Calculated properties

## Cd6SSe2Te3 [C222], neutral selenium vacancy, periodic cell with 24 atoms
HSE06 results
calculated widest gap near the Fermi level: 1.530 eV
calculated gap between filled and empty levels: 1.530 eV

## In7GaP6As2 [Pm], neutral arsenic vacancy (next to 2 Ga and 2 In), periodic cell with 32 atoms
HSE06 results
calculated widest gap near the Fermi level: 0.552 eV
calculated gap between filled and empty levels: 0.000 eV

## α-Ga4GeO8
HSE06 results
calculated widest gap near the Fermi level: 4.249 eV
calculated gap between filled and empty levels: 4.249 eV

## Bi4S3Te3 [Cm], neutral sulfur antisite on the tellurium site (site 2 of 3), periodic cell with 30 atoms
HSE06 results
calculated widest gap near the Fermi level: 0.877 eV
calculated gap between filled and empty levels: 0.877 eV
measured: undoped Bi2Te1.5S1.5 (alloy, R-3m): band gap 0.2 eV (ARPES at 10-80 K)

## CdSe [Fm-3m], Co substituting for Cd, 1 in 16
HSE06 results
calculated widest gap near the Fermi level: 0.414 eV
calculated gap between filled and empty levels: 0.000 eV
measured: undoped CdSe (hexagonal, P63mc): band gap 1.75 eV (293 K)

## Ba2PbB6O12 [R-3]
OFR2 results
calculated widest gap near the Fermi level: 4.113 eV
calculated gap between filled and empty levels: 4.113 eV

## WMo2Se3Te3, nanosheet
r²SCAN results
calculated widest gap near the Fermi level: 1.326 eV
calculated gap between filled and empty levels: 1.326 eV

## Cu2ZnGeS2Te2 [C2], selenium replacing sulfur, 1 in every 8 substituted
HSE06 results
calculated widest gap near the Fermi level: 0.990 eV
calculated gap between filled and empty levels: 0.990 eV